## chalcopyrite ZnSiAs2 (space group I-42d)
HSE06 results
theoretical direct gap Eg^dir: 1.78 eV
theoretical E_gap with SO coupling: 1.72 eV
crystal density: 4.66 g/cm3
energy above the lowest-energy combination of other phases: -92 meV atom⁻¹
lab value: smallest direct gap 2.12 eV (chalcopyrite, 300 K, A transition, pseudodirect material), band gap 1.7 eV, density 4.69 g/cm³ (298 K, pycnometry)

## Mo2V2O11 (space group C2, monoclinic)
HSE06 results
theoretical direct gap Eg^dir: 2.77 eV
theoretical E_gap with SO coupling: 2.47 eV

## VNiAgO4 (space group P4122, tetragonal)
HSE06 results
theoretical direct gap Eg^dir: 2.87 eV
theoretical E_gap with SO coupling: 2.72 eV

## Ca3SbBO3 (space group P63/mmc, hexagonal)
r²SCANh results
theoretical direct gap Eg^dir: 3.35 eV
theoretical E_gap with SO coupling: 2.87 eV
crystal density: 3.44 g/cm3
energy above the lowest-energy combination of other phases: -46 meV atom⁻¹

## CaLa2Te4 (space group R-3m)
HSE06 results
theoretical direct gap Eg^dir: 2.34 eV
theoretical E_gap with SO coupling: 1.67 eV

## IrTaF9 (space group P-1)
HSE06 results
theoretical direct gap Eg^dir: 1.86 eV

## Ba6Zn6Ge6O23(O2) (space group P1)
HSE06 results
theoretical direct gap Eg^dir: 4.70 eV
theoretical E_gap with SO coupling: 4.69 eV

## BaSi4O9 (space group P321, trigonal)
HSE06 results
theoretical direct gap Eg^dir: 6.46 eV